| Formula | Space group | Case | lab value | Method | Result |
|---|---|---|---|---|---|
| K2RuO2Cl4 | I4/mmm | - | - | vdW-DF-cx | cell volume per atom 23.2 Å3/atom |
| MgZr3N | Pmmm | -1.2% uniaxial strain along [100] | - | PET-OMAD-S (machine-learned potential) | lowest zone-centre optic mode frequency (negative when imaginary) 134.1 1/cm |
| MgO | Fm-3m | - | volume = 9.31 Å³/atom (296 K, diffraction) | optPBE-vdW | cell volume per atom 9.6 Å3/atom |
| IrTeCl | P3m1 | - | - | r2SCAN+D3(BJ) | electron effective mass m* 0.89 m₀ |